InMg3Pt2 (P4/mmm)
functional: SG4
volume: 17.5 Å³ per atom

ε1-copper germanide (Pmmn), +2% isotropic strain within the (010) plane
functional: r²SCAN
volume: 12.6 Å³ per atom

Cd2MgSe2Te (Immm)
functional: r²SCAN
volume: 24.0 Å³ per atom

BaSr4Te5 (I4/mmm)
functional: GGA-PBEsol
volume: 37.3 Å³ per atom

CaGePd (P63/mmc)
functional: MACE-MPA-0 (machine-learned potential)
volume: 21.5 Å³ per atom

Ag4GaPt2Si (P-6m2)
functional: r2SCAN+rVV10+SOC
volume: 16.9 Å³ per atom

Pd4Se (P-421c)
functional: AM05
volume: 15.3 Å³ per atom

CdMgTe2 (P-4m2), under 0.5 GPa
functional: PET-MAD-S 1.6 (machine-learned potential)
volume: 33.9 Å³ per atom

delta-MoN (P63mc)
functional: OFR2
volume: 10.0 Å³ per atom
lab value: volume 10.01 Å³/atom (diffraction)

AlGa4P4Sb (Imm2), -1% isotropic strain within the (001) plane
functional: MACE-MPA-0 (machine-learned potential)
volume: 22.2 Å³ per atom

Cu2Ir (P-3m1)
functional: HISS
volume: 12.7 Å³ per atom

Sr2Ta2O7 (C2/m)
functional: HSE03+SOC
volume: 17.8 Å³ per atom
lab value: Sr2Ta2O7 (Cmc21): volume 13.84 Å³/atom (diffraction)